{"formula": "SrBaDySbO₆", "sg": "F4̄3m, #216", "xc": "DFT (PBE)", "volume per atom [Å3/atom]": 15.2}
{"formula": "Hf₄AgCu", "sg": "C2/m, #12", "xc": "MACE-MPA-0 (machine-learned potential)", "lowest ω_opt(Γ) (< 0 if imaginary) [1/cm]": 45.24}
{"formula": "BaCo₂Bi₂O", "sg": "P4/mmm, #123", "xc": "LAK", "net magnetization [Bohr magnetons per atom]": 0.81}
{"formula": "InGa₂AlO₆", "sg": "Cm, #8", "case": "+1.5% biaxial strain in (010), no Poisson relaxation", "xc": "HSE06@PBE", "calculated E_g [eV]": 3.36}
{"formula": "Hf₅C₂N₃", "sg": "R3̄m, #166", "xc": "PET-MAD-S 1.6 (machine-learned potential)", "elastic modulus C44 [GPa]": 178.9, "ν (Hill average)": 0.215, "aggregate compressional wave velocity V_P [km/s]": 5.663, "transverse acoustic velocity v_T in polycrystalline form [km/s]": 3.413, "elastic-constant Debye temperature T_D [K]": 490.6}
{"formula": "Zr₃NbTi₄Si₈", "sg": "Pmm2, #25", "case": "-1.6% biaxial strain parallel to (001)", "xc": "DFT (PBE)", "volume per atom [Å3/atom]": 16.0}
{"formula": "H4MgZnO4", "sg": "C2/m", "xc": "r2SCAN+D3(BJ)", "polycrystalline shear modulus in the Voigt-Reuss-Hill approximation [GPa]": 42.06, "polycrystalline Young's modulus (Hill) [GPa]": 103.4, "ν (Hill average)": 0.229}
{"formula": "Ni₂H", "sg": "R3̄m, #166", "case": "-0.5% [0001] uniaxial strain", "xc": "DFT-LDA", "average DOS within approximately ±0.2 eV of the Fermi level [states/eV per atom]": 1.177, "avg. Fermi velocity v_F [10⁵ m/s]": 2.126, "spin polarisation near the Fermi level [%]": -43.06, "maximum local spin moment [μB]": 0.185}
{"formula": "CdZnSe₂", "sg": "P4̄m2, #115", "xc": "PET-OMAD-S (machine-learned potential)", "remark": "without LO-TO splitting", "highest Γ-point phonon frequency [1/cm]": 201}
{"formula": "K₂NaAlF₆", "sg": "Fm3̄m, #225", "case": "+2% biaxial strain parallel to (110)", "xc": "HSE06@PBE", "calculated smallest valence-to-conduction band gap at the same k-point [eV]": 9.199}
{"formula": "WMoN₂", "sg": "Imm2, #44", "case": "+1% [010] uniaxial strain", "xc": "DFT (PBEsol)", "unit-cell parameter a [Å]": 2.824, "cell length b [Å]": 11.50, "cell parameter along the c axis [Å]": 4.893, "mass density [g cm⁻³]": 12.87, "average nearest-neighbor distance [Å]": 2.169, "shortest N–neighbor distance in the first coordination shell [Å]": 2.164}
{"formula": "Au4BN2Cl", "sg": "P4/mmm", "xc": "PET-OMat-S (machine-learned potential)", "heat of formation [eV per atom]": 0.46}
{"formula": "Cu₂OF₂", "sg": "C2/m, #12", "case": "lattice fixed to that of Sn₂OF₂", "xc": "rev-vdW-DF2", "net magnetization [Bohr magnetons per atom]": 0.40}
{"formula": "Ge₅Si", "sg": "Imm2, #44", "case": "+0.75% biaxial strain parallel to (001)", "xc": "PET-OMAD-S (machine-learned potential)", "volume per atom [Å3/atom]": 22.4}
{"formula": "ZrAuPb2", "sg": "P4/nmm", "xc": "PET-MAD-S 1.6 (machine-learned potential)", "polycrystalline shear modulus in the Voigt-Reuss-Hill approximation [GPa]": 17.63, "polycrystalline Young's modulus (Hill) [GPa]": 48.33, "elastic modulus C11 [GPa]": 86.66, "elastic modulus C12 [GPa]": 56.82, "elastic modulus C13 [GPa]": 46.86, "elastic modulus C33 [GPa]": 85.47}
{"formula": "BaZrS₃", "sg": "P6₃/mmc, #194", "xc": "DFT (PBE)", "remark": "doubtful: it includes the strain energy of another functional's geometry", "heat of formation [eV per atom]": -1.78}
{"formula": "CaIn₂Si₂", "sg": "P4mm, #99", "xc": "PBE+D3", "remark": "doubtful", "average DOS within approximately ±0.2 eV of the Fermi level [states/eV per atom]": 0.152}
{"formula": "Sr₂ZrTiO₆", "sg": "I4/m, #87", "case": "pressure: 8 GPa", "xc": "rigid-ion Morse (force field)", "volume per atom [Å3/atom]": 12.5}
{"formula": "Sc₂GaAlO₆", "sg": "R3, #146", "xc": "RPBE", "average electron effective mass [m0]": 0.56}
{"formula": "La₃TiAl₂O₉", "sg": "Cmmm, #65", "case": "+0.8% biaxial strain parallel to (001)", "xc": "DFT (r2SCAN)", "net magnetization [Bohr magnetons per atom]": 0.07}
{"formula": "laffittite (AgHgAsS₃)", "case": "-4.5% biaxial strain parallel to (001)", "xc": "DFT-LDA", "average electron effective mass [m0]": 0.75}
{"formula": "Hf₂TiSiO₈", "sg": "I4̄m2, #119", "xc": "HSEsol", "calculated smallest valence-to-conduction band gap at the same k-point [eV]": 5.495}
{"formula": "Sc₄GaN₅", "sg": "R3̄m, #166", "case": "lattice fixed to that of Sc₄InN₅", "xc": "DFT-LDA", "calculated smallest valence-to-conduction band gap at the same k-point [eV]": 1.264}
{"formula": "NaVO₂", "sg": "C2/m, #12", "xc": "vdW-DF", "average DOS within approximately ±0.4 eV of the Fermi level [states/eV per atom]": 0.521, "maximum local spin moment [μB]": 1.593, "experimental value": "ordered moment = 0.98 μB (powder, for V)"}